Simulation summary

When W2SeTe3 (P-3m1) is calculated with SevenNet-0+D3(BJ) (machine-learned potential), the mean atomic volume is 23.4 A^3/atom.

When TlGaAlSb3 (P3m1) is calculated with PET-MAD-S 1.6 (machine-learned potential), the mean atomic volume is 31.8 A^3/atom.

When c-Si is calculated with revTPSS, the mean atomic volume is 20.1 A^3/atom. In experiments on Si (Fd-3m), the volume is 20.02 Å³/atom (300 K, diffraction).

We ran optB88-vdW on ordered Mo₀.₇₅W₀.₂₅S₂ (Imm2) (-1% (010) biaxial strain) and found that its mean atomic volume is 18.2 A^3/atom.

We ran PBE on CrTiHfN₃ (P3m1) and found that its mean atomic volume is 10.0 A^3/atom.

When Li₄Cd₂SnGeS₈ (Pm) is calculated with PBEsol, the mean atomic volume is 21.6 A^3/atom.

When TiSiN (I4₁md) (+0.8% (001) biaxial strain) is calculated with PBE, the mean atomic volume is 11.5 A^3/atom.

We ran r²SCAN on NiSc (Pm3̄m) and found that its mean atomic volume is 15.6 A^3/atom. In the lab, it shows a volume of 15.94 Å³/atom (diffraction).

We ran PBEsol on Ti₆CN₅ (P2/m) (under uniaxial strain of -1.5% in the [010] direction) and found that its mean atomic volume is 9.3 A^3/atom.

We ran PET-MAD-S 1.6 (machine-learned potential) on theta-Al2O3 (C2/m) and found that its mean atomic volume is 9.4 A^3/atom. As measured, it has a volume of 9.37 Å³/atom (diffraction).

We ran MACE-MPA-0 (machine-learned potential) on ordered In₁.₅Al₀.₅O₃ (Cm) and found that its mean atomic volume is 12.5 A^3/atom.

We ran revPBE on In2O (Pn-3m) and found that its mean atomic volume is 24.1 A^3/atom.

We ran PBE on RhAl (P-6m2) and found that its mean atomic volume is 14.3 A^3/atom.

When Sr2RuNbO6 (P4/mmm) (+1.6% biaxial strain in the (110) plane) is calculated with PBE, the mean atomic volume is 13.2 A^3/atom.

When ordered Sn₀.₅Si₀.₅O₂ (F4̄3m) (at 1 GPa) is calculated with MACE-MPA-0 (machine-learned potential), the mean atomic volume is 22.7 A^3/atom.

When YTaO₄ (I4̄m2) (+2.4% (001) biaxial strain) is calculated with r²SCAN+rVV10, the mean atomic volume is 15.0 A^3/atom. As measured, unstrained YTaO4 (P2/c) has a volume of 12.21 Å³/atom (diffraction).

When Si3As4 (I-43d) is calculated with PET-OMAD-S (machine-learned potential), the mean atomic volume is 20.3 A^3/atom.

We ran GFN1-xTB (tight binding) on Ti₅WC₃ (Cm) and found that its mean atomic volume is 12.3 A^3/atom.

We ran MS2 on A15 V₃Si and found that its mean atomic volume is 12.8 A^3/atom. In experiments on it, the volume is 13.03 Å³/atom (diffraction).

When Heusler Co₂FeSn (Fm3̄m) is calculated with PBEsol, the mean atomic volume is 12.9 A^3/atom.

When YInO3 (R32) is calculated with MACE-MPA-0 (machine-learned potential), the mean atomic volume is 14.2 A^3/atom. Measurements on YInO3 (P63cm) find a volume of 13.86 Å³/atom (diffraction).

We ran PBEsol on Li₂VBiO₆ (R3) and found that its mean atomic volume is 11.0 A^3/atom.

We ran LDA on CuAlSiSe₄ (I4̄) and found that its mean atomic volume is 22.0 A^3/atom.

We ran PET-OMat-S (machine-learned potential) on Ti₂Nb₂VN₅ (I4mm) (+1% (100) biaxial strain) and found that its mean atomic volume is 10.3 A^3/atom.

When LiPrTl₂ (R3̄m) (-1.2% (101̄0) biaxial strain) is calculated with MACE-MPA-0 (machine-learned potential), the mean atomic volume is 26.2 A^3/atom.

When BaPbV2Se6 (P-6m2) (at 4 GPa) is calculated with PBE, the mean atomic volume is 22.8 A^3/atom.

When NaRuO2 (R-3m) is calculated with PET-OMat-S+D3(BJ) (machine-learned potential), the mean atomic volume is 10.7 A^3/atom. As measured, it has a volume of 10.84 Å³/atom (diffraction).

When InAuO (Cmme) (at 9 GPa) is calculated with SCAN, the mean atomic volume is 17.3 A^3/atom.

When BaSrHf₂O₆ (Fm3̄m) (-1.2% (001) biaxial strain) is calculated with MACE-MPA-0+D3(BJ) (machine-learned potential), the mean atomic volume is 14.1 A^3/atom.

When wurtzite InN (P6₃mc) (+0.8% (0001) biaxial strain) is calculated with GFN1-xTB (tight binding), the mean atomic volume is 17.6 A^3/atom. Measurements on unstrained InN (P63mc) find a volume of 15.39 Å³/atom (diffraction).

We ran PBE on ScNbO₄ (P4̄m2) (at 8 GPa) and found that its mean atomic volume is 10.4 A^3/atom.

When CaLaRu₂O₆ (Fm3̄m) is calculated with revPBE, the mean atomic volume is 12.6 A^3/atom.